Compound	Space group	System	Functional	Remark	Result	observed
TiVO4	P-421m	+1% biaxial strain in the (001) plane	DFT (PBEsol)	-	V/N 10 Å3/atom	-
tetragonal BTO	P4mm	(001) in-plane biaxial strain of +1%	GW (G0W0@PBE)	-	calculated min. direct gap 3.501 eV	unstrained BaTiO3 (P4mm): smallest direct gap = 3.05 eV (298 K, optical absorption)
GeSnI4	-	2D slab, strained -1.5% along both in-plane axes	DFT (PBE)	-	VBM depth below vacuum 5.7 eV	-
cubic Cu2Se	Fm-3m	-	DFT (r2SCAN)	-	longitudinal wave velocity of the polycrystalline aggregate 3.749 km s⁻¹; polycrystalline shear wave velocity 0.851 km s⁻¹; Debye temperature (elastic) 114.8 K	Debye temperature = 235 K (α)
Al6P3As2Sb	C2	+1.2% [010]/[001] shear strain	GFN1-xTB (tight binding)	-	E(ε) − E(0) 0.414 meV/atom; τ_shear 0.504 GPa	-
zirconium silicate	C2221	-	DFT (PBE)	-	V/N 21 Å3/atom	ZrSiO4 (I41/amd): volume = 10.88 Å³/atom (diffraction)
Bi4Te3SSe2	Pm	ε_[001] = -1%, uniaxial	revPBE	-	calculated energy gap 0.5 eV	-
SnGeSb4Te8	Cm	-	SevenNet-0 (machine-learned potential)	-	V/N 36 Å3/atom	-
KBiSn2O6	P4/mmm	-	SCAN	doubtful	hole effective mass (harmonic mean over directions) 1.644 m₀	-
matlockite-type lanthanum oxychloride	-	(100) in-plane biaxial strain of +3%	LAK	-	E(ε) − E(0) 12.82 meV/atom; mean biaxial stress (tension positive) 3.362 GPa	-
wurtzite BeO	P63mc	+1.6% uniaxial strain along [0001], other dimensions held	DFT (PBEsol)	-	static εr 7	unstrained BeO (wurtzite, P63mc): static permittivity = 6.5 (293 K, at 1 MHz)
normal spinel magnesium gallate	-	(001) in-plane biaxial strain of -2%	mBJ	doubtful	hole effective mass (harmonic mean over directions) 1.681 m₀	-
VPtSi	F-43m	-	PET-OMat-S (machine-learned potential)	-	formation enthalpy -0.5 eV/atom	-
GaVGe2	R3m	on the lattice of InVGe2	revPBE	-	average DOS within approximately ±0.2 eV of the Fermi level 0.545 states/eV per atom; mean Fermi speed 3.756 10⁵ m/s	-
CuSiSb2	P4/mmm	-	DFT (r2SCAN)	doubtful	average DOS within approximately ±0.2 eV of the Fermi level 0.461 states/eV per atom; mean Fermi speed 10.46 10⁵ m/s	-
NiCu2Al	F-43m	-	DFT (r2SCAN)	without LO-TO splitting	top zone-centre optical mode 319 1/cm	-